CsCl-type NiBe: theory against experiment

Density: calculated: DFT (PBEsol) 6.519 g/cm³; DFT (PBE) 6.317 g/cm³; DFT (r2SCAN) 6.48 g/cm³; r2SCAN+rVV10 6.53 g/cm³ | lab: 6.25 g/cm³ (B2); 6.252 g/cm³ (X-ray density)
Melting point: calculated: DFT (r2SCAN) 1919 K | lab: 1878 K
Young's modulus: calculated: MACE-MPA-0 (machine-learned potential) 226.2 GPa; revTPSS 268.2 GPa; PET-OMat-S (machine-learned potential) 225.7 GPa; DFT (PBEsol) 256.4 GPa; DFT (r2SCAN) 190 GPa; PET-OMAD-S (machine-learned potential) 223.1 GPa; DFT (PBE) 141 GPa | lab: 186 GPa
Lattice constant a: calculated: DFT (PBE) 2.611 Å; DFT (PBEsol) 2.584 Å; DFT (r2SCAN) 2.588 Å | lab: 2.608 Å (CsCl type (B2)); 2.612 Å (CsCl type); 2.625 Å (B2)